DFT results

With DFT (PBE), we obtain for Ta2VCN2 in P3m1 a volume of 10 A^3/atom.

Calculations on the neutral point defect V_Si in disodium metasilicate in Cm, monoclinic (36-atom supercell, elemental reference states) with r2SCAN meta-GGA (remark: doubtful) yield a defect formation enthalpy ΔHf of 12.6 eV.

With PBE+D3(BJ), we obtain for FeCoO4 in P2/m a total magnetic moment per atom of 0.5 μB per atom.

With DFT (PBEsol), we obtain for FeCoSi4 in R-3m, rhombohedral a unit-cell parameter a of 3.766 angstrom, a lattice constant c of 18.46 angstrom, a volumetric mass density of 4.988 g/cm^3, a mean nearest-neighbour distance of 2.306 angstrom and a closest atom–atom distance of 2.306 angstrom.

With DFT-LDA, we obtain for Al2PAs in R3m, rhombohedral (remark: doubtful: it includes the strain energy of another functional's geometry) a formation enthalpy of -0.5 eV/atom.

Calculations on the Zn2As3I(001) surface in C2/c, monoclinic (3.9 Å thick film) with DFT (PBE) yield a calculated min. direct gap of 1.390 eV.

Calculations on the neutral point defect V_Mg (site 2 of 2) in Mg2SnSiN4 in I-4, tetragonal (32-atom supercell) with DFT (PBE) yield a total magnetic moment per cell of 2 μB and a maximum atom-resolved spin moment of 0.330 μB.

In experiments on In (I4/mmm), the mean surface energy is 0.63 J/m² (generally measured just below melting point). With DFT (PBE), we obtain for the indium metal(0001) surface in R-3m, rhombohedral (5.7 Å thick film) a surface energy σ of 0.3 J m⁻².

With DFT (PBE), we obtain for a neutral In vacancy (next to 2 As and 2 P) in In3P2As in Cm (30-atom cell) a mean outward NN displacement Δr around the defect of -0.249 angstrom and a displacement d_max of the most displaced host atom of 0.393 angstrom.

Calculations on SbTaS2Se2 in P-6m2 with DFT-LDA yield a density of states within about 0.4 eV of the Fermi energy of 0.562 states/eV per atom.

With optB88-vdW, we obtain for GeSi2 in P-3m1, trigonal a calculated widest band gap in the vicinity of the Fermi level of 0.788 eV and a calculated E_gap (HOMO-LUMO) of 0.788 eV.

Calculations on the neutral point defect B_i in rutile vanadium(IV) oxide in P42/mnm, tetragonal (V-rich case, periodic cell with 24 atoms) with DFT (PBEsol) yield a defect formation enthalpy ΔHf of -1.9 eV.

Calculations on Bi3SbSeTe5 in Cm, monoclinic with HSE06@PBE yield a calculated energy band gap of 0.9 eV.

With PBE+D3(BJ), we obtain for 1T-platinum(IV) selenide a density of states within about 0.2 eV of the Fermi energy of 0.245 states/eV per atom.

Calculations on the Sr2Ag2AsPb(11-20) surface in P-6m2, hexagonal (7.1 Å thick film) with MACE-MPA-0 (machine-learned potential) yield a surface energy σ of 0.6 J m⁻².

Calculations on the Al2Cu(110) surface in Immm, orthorhombic (11.3 Å thick film) with DFT (PBE) yield a density of states within about 0.2 eV of the Fermi energy of 0.361 states/eV per atom.

Experiment gives undoped LiCl (NaCl structure, Fm-3m) a band gap of 9.5 eV (approximate value). Calculations on a neutral Li vacancy in LiCl in R-3m (under +1% of biaxial strain in the (111) plane, 32-atom cell) with DFT (PBEsol) yield a calculated widest band gap in the vicinity of the Fermi level of 6.284 eV and a calculated E_gap (HOMO-LUMO) of 0.000 eV.

Calculations on Ni substituting for Co (14-fold site) in Fe3Co2Pt in P2/m (12.5% Ni) with DFT (PBE) (remark: doubtful: the cells may differ in a second way, such as a distortion that only some of them made, so their differences needn't come from the stated change) yield a unit-cell parameter a of 6.494 angstrom, a b-axis length of 2.768 angstrom, a lattice constant c of 8.490 angstrom, a doped-site bond distance d_avg, averaged over the 14 nearest neighbours of 2.692 angstrom and a ΔV_atom/V_atom of -0.174 %.

With DFT (PBEsol), we obtain for the (10-10) surface of LiSbTe2 in P-3m1 (7.4 Å film) a surface energy σ of 0.3 J m⁻².

With PBEsol+D3, we obtain for CaPbF4 in P21/m, monoclinic an effective mass of electrons of 0.86 m_0.

With HSE06@PBE, we obtain for a (110) film of GaSb (about 11 Å thick, with P for the outermost Sb) an ionisation energy of 5.0 eV.

With r2SCAN meta-GGA, we obtain for Mn2SSe in R-3m, rhombohedral a maximum atom-resolved spin moment of 4.259 μB.

Calculations on P substituting for S (4-fold site) in AgTaS3 in Cmcm (16.7% P) with LDA (VWN) (remark: doubtful) yield a density of states within about 0.4 eV of the Fermi energy of 0.252 states/eV per atom.

With PBE+D3(BJ), we obtain for the AsP(11-20) surface in R3m, rhombohedral (16.3 Å thick film) a work function Φ of 4.7 eV.

Calculations on the SnGe(010) surface in Imm2, orthorhombic (H-terminated 7.2 Å slab) with DFT (PBEsol) yield an ionisation energy of 4.5 eV.

Calculations on the point defect Bi_Si (next to 4 Si) in SnSi7 in P-43m, cubic (1-in-28 replacement) with r²SCAN+rVV10+SOC (remark: doubtful: it includes the strain energy of another functional's geometry) yield a substitutional energy of 1.6 eV.

Calculations on the (100) surface of IrO2 in P42/mnm (17.9 Å film) with MACE-MPA-0 (machine-learned potential) yield a surface energy σ of 1.8 J m⁻².

Calculations on Cu3TaSe4 in P-43m with PET-OMat-S+D3(BJ) (machine-learned potential) yield a formation enthalpy of -0.4 eV/atom.

Calculations on the CoAuTl2Al2(11-20) surface in R-3m, rhombohedral (6.3 Å thick film) with DFT (PBEsol) yield a work function Φ of 4.0 eV.

Experimentally, CeO2 (Fm-3m) has a volume of 13.19 Å³/atom (295 K, diffraction). With DFT (PBE), we obtain for ceria (cerium(IV) oxide) in Fm-3m, cubic a volume of 14 A^3/atom.

Calculations on the Ga2PAs(100) surface in C2/m, monoclinic (6.6 Å thick film) with DFT (PBE) yield an E_vac − E_CBM of 3.9 eV.

Calculations on SnCSi10 in Cm, monoclinic with PET-MAD-S 1.6 (machine-learned potential) yield a formation enthalpy of 0.2 eV/atom.